vdW-DF2 gives Ru3CuPtNi7 (space group Pmmm) a computed bandgap of 0.0 eV.

HSE predicts that trigonal Ge1 O5 Sc2 Zn1 (space group P3m1, no. 156) has a computed bandgap of 2.8 eV.

HSE gives monoclinic K2 O9 Ti4 (space group C2/m, no. 12) (+1.2% [010] uniaxial strain) a computed bandgap of 4.9 eV. In experiments on unstrained K2 O9 Ti4 (C2/m), the band gap is 3.54 eV (optical absorption edge).

r²SCAN predicts that 3R-YCuO2 ((10-10)-plane biaxial strain: +1.2%) has a computed bandgap of 2.9 eV. As measured, unstrained YCuO2 (phase not stated) has an optical gap of 3.5 eV.

TPSSh gives β-TeO3 (-0.8% [0001] uniaxial strain) a computed bandgap of 2.5 eV. Experimentally, unstrained TeO3 (VF3-type rhombohedral (phase I, beta-TeO3), R-3c) has a band gap of 3.25 eV (powder).

HSE predicts that monoclinic Mg2 O4 Sn1 (space group C2/m, no. 12) has a computed bandgap of 4.1 eV.

GW (G0W0@HSE06) predicts that CdZrSi2O7 (space group C2) (-1.5% uniaxial strain along [100]) has a computed bandgap of 6.5 eV.

GGA-PBEsol predicts that RhCu4Al5 (space group C2/m) (+4.5% biaxial strain in the (010) plane, other dimensions held) has a computed bandgap of 0.0 eV.

GGA-PBEsol predicts that trigonal C6 Cr1 Nb2 Ta3 (space group P3m1, no. 156) has a computed bandgap of 0.0 eV.

DD-r2SCANH predicts that RbCN (space group Pmmn) (on the lattice of KCN) has a computed bandgap of 9.3 eV.

HSE predicts that tetragonal Ag1 Ni1 Si2 Zr1 (space group I-4m2, no. 119) has a computed bandgap of 0.0 eV.

GW (G0W0@r2SCAN) predicts that tetragonal O3 Se1 (space group P-42_1c, no. 114) (at 6 gigapascals) has a computed bandgap of 5.0 eV.

OFR2 predicts that ZrPd2NiGe2 (space group P-4m2) has a computed bandgap of 0.0 eV.

TASK gives tetragonal Ge1 Sc2 Te4 (space group I-4, no. 82) a computed bandgap of 0.9 eV.

GGA-PBEsol gives cubic As1 Fe1 Mn2 (space group F-43m, no. 216) ((110)-plane biaxial strain: +1%) a computed bandgap of 0.0 eV.

HSEsol predicts that orthorhombic As2 Be1 Si1 (space group Amm2, no. 38) has a computed bandgap of 0.5 eV.

SCAN+rVV10 predicts that Ti5NbC3 (space group P31m) has a computed bandgap of 0.0 eV.

WC gives LaSc6GaN8 (space group C2/m) a computed bandgap of 0.0 eV.

SCAN gives Sn3S (space group Pmm2) (+2% biaxial strain in the (001) plane) a computed bandgap of 0.0 eV.

LDA gives tetragonal Pt2 Sc1 Zn1 (space group P4/mmm, no. 123) a computed bandgap of 0.0 eV.

HSE gives rhombohedral Ga1 La1 Y3 Zn3 (space group R-3m, no. 166) (R-3m chemical order, 50% hetero-pairs) a computed bandgap of 0.0 eV.

HSE gives monoclinic In2 O3 (space group C2/m, no. 12) (at 4 gigapascals) a computed bandgap of 2.2 eV. In experiments on In2 O3 (Ia-3) at ambient pressure, the band gap is 2.6 eV (298 K, indirect).

r2SCAN+D3(BJ)-ATM predicts that monoclinic C6 F6 (space group P2_1/c, no. 14) has a computed bandgap of 3.7 eV. Experimentally, C6 F6 (fluorographene) has an optical gap of 3.1 eV (fluorinated graphene paper, approximate, optical transmission).

r2SCAN0 predicts that triclinic Ag2 K2 S4 Ti1 (space group P1, no. 1) has a computed bandgap of 2.0 eV.

HSE gives CuSnSb2 (space group I-42d) (+0.75% biaxial strain in the (001) plane) a computed bandgap of 0.0 eV.

rev-vdW-DF2 predicts that trigonal S1 Se1 Sn1 Zn1 (space group P3m1, no. 156) ((0001) biaxial strain, ε∥ = +3%, ε⊥ = 0) has a computed bandgap of 0.5 eV.

optB88-vdW gives A15 V3Ir (strained +3% in shear between [110] and [001]) a computed bandgap of 0.0 eV. In experiments on unstrained V3Ir (A15, Pm-3n), the band gap is 0 eV (a metal, no gap).

HSE03 gives monoclinic Bi2 Sb1 Sc6 Se3 (space group C2/m, no. 12) a computed bandgap of 0.0 eV.

revM11 predicts that rhombohedral Cd2 Mg2 S3 Te1 (space group R3m, no. 160) has a computed bandgap of 6.5 eV.

HSE06+D3(BJ) gives monoclinic Hf1 S1 Te5 Zr2 (space group Cm, no. 8) ((001)-plane biaxial strain: -1%) a computed bandgap of 0.0 eV.

rMS-RPBEl predicts that rhombohedral Cd2 Ga3 Zn3 (space group R32, no. 155) ((0001)-plane biaxial strain: +3%) has a computed bandgap of 0.0 eV.

GGA-PBEsol gives orthorhombic Ag1 Bi1 Co1 In1 (space group Pmn2_1, no. 31) (-0.75% [100] uniaxial strain) a computed bandgap of 0.0 eV.